DFT results

formula, space group, system, functional, remark, result, observed
Tl6SI4, P4/mnc, -, vdW-DF2, -, volume 43.5 Å³ per atom, "volume = 36.69 Å³/atom (293 K, diffraction)"
B2 AlRh, Pm-3m, -, SCAN, -, formation energy -1.32 eV per atom, "formation enthalpy = -212.7 kJ/mol, or -1.102 eV/atom (powder, direct synthesis calorimetry)"
γ-tungsten oxide (O49W18), -, -, PBE+U, -, formation energy -2.22 eV per atom, formation enthalpy = -13800 kJ/mol (monoclinic)
half-Heusler DyNiSb, -, -, HSEsol, 4f levels left out, calculated least direct gap 1.60 eV, -
cubic BAs, F-43m, -, PBE0, -, calculated band gap 2.49 eV, "band gap = 1.82 eV (cubic (zinc blende), single crystal, 300 K, UV-visible absorption)"
chalcopyrite CuAlSe2, I-42d, -, optB88-vdW, -, volume 22.2 Å³ per atom, volume = 21.54 Å³/atom (diffraction)
Ga4Mn, Im-3m, -, r²SCAN+rVV10, -, longitudinal speed of sound 5.34 km/s; transverse speed of sound 3.27 km/s; Debye temperature 417 K, "Debye temperature = 389 K (cubic PtHg4 type, calorimetric, relaxation calorimetry)"
O13V6, C2/m, -, PBE0, -, lattice constant a 11.897 Å; lattice constant b 3.638 Å; lattice constant c 10.169 Å; cell angle β 100.95 degrees, "a = 11.922, b = 3.68, c = 10.138 Å (on the paper's own axes)"
NaCl-type SeYb, -, -, HSEsol, -, calculated band gap 0.99 eV, optical gap = 1.5 eV (optical absorption)
rock-salt LiBr, Fm-3m, -, r2SCAN, -, isotropic shear modulus 19.8 GPa; isotropic Young's modulus 48.6 GPa; isotropic Poisson's ratio 0.225; elastic constant C11 51.6 GPa; elastic constant C12 18.5 GPa; elastic constant C13 18.5 GPa, "shear modulus = 14.7 GPa (rock salt, 300 K, Hill average of single-crystal elastic constants, ultrasonic pulse), Young's modulus = 37.67 GPa (NaCl structure, polycrystal, 298 K, Voigt-Reuss-Hill average of single-crystal constants, from single-crystal elastic constants), Poisson's ratio = 0.267 (single crystal, 300 K), C11 = 39.29 GPa (B1, single crystal, 298 K, adiabatic), C12 = 18.7 GPa (295 K)"
fcc Pt, -, -, r2SCAN, -, cohesive energy 5.65 eV per atom, "cohesive energy = 566 kJ/mol (298 K, enthalpy of atomisation)"
hexagonal close-packed Mg, -, -, vdW-DF3-opt2, -, volume 22.7 Å³ per atom, volume = 23.79 Å³/atom (diffraction)
antifluorite Mg2Sn, Fm-3m, -, optB86b-vdW, -, formation energy -0.22 eV per atom, "formation enthalpy = -74 kJ/mol (fluorite structure, relative to gray tin)"
AlI3, P2_1/c, -, revPBE, it relaxed far from the starting structure, formation energy -0.73 eV per atom, "formation enthalpy = -313.8 kJ/mol (298.15 K, evaluated thermochemical table)"
Cl2CuO2Sr2, I4/mmm, -, "r²SCAN+D4, with HSE06's ε∞", -, static dielectric constant 9.4, static permittivity = 8.3 (quoted experimental value)
MnO3Tb, Pnma, -, vdW-DF-cx, -, formation energy -2.81 eV per atom, -
CdI2-type NiTe2, -, -, optB88-vdW, -, spin moment of Ni 0.00 μB, -
hexagonal CrH, P6_3/mmc, -, vdW-DF-cx, -, magnetic moment 0.00 μB per atom, -
orthorhombic PdSe2, -, geometry optimized with r2SCAN, PBE0, -, calculated band gap 1.65 eV, "band gap = 0.49 eV (layered pentagonal, 300 K, photoconductor spectral response)"
antifluorite Na2Se, Fm-3m, -, RPBE, -, volume 28.1 Å³ per atom, volume = 26.31 Å³/atom (diffraction)
1T-Se2Ti, P-3m1, -, r²SCANh, -, elastic constant C33 22.7 GPa; elastic constant C44 7.1 GPa; elastic constant C66 43.3 GPa, "C33 = 39 GPa (trigonal, single crystal, inelastic neutron scattering), C44 = 14.3 GPa, C66 = 39 GPa (trigonal, single crystal, inelastic neutron scattering)"
rock salt CaO, -, -, r2SCAN, -, calculated least direct gap 4.58 eV, "smallest direct gap = 6.88 eV (NaCl type, single crystal, 2 K, direct gap at X point)"
O21Se6Sr4V2, Fdd2, geometry optimized with r2SCAN, HISS, -, calculated least direct gap 4.76 eV, "band gap = 2.66 eV (powder, UV-vis diffuse reflectance)"
delta-HfN, -, -, PBE, -, bulk modulus 265 GPa, bulk modulus = 260 GPa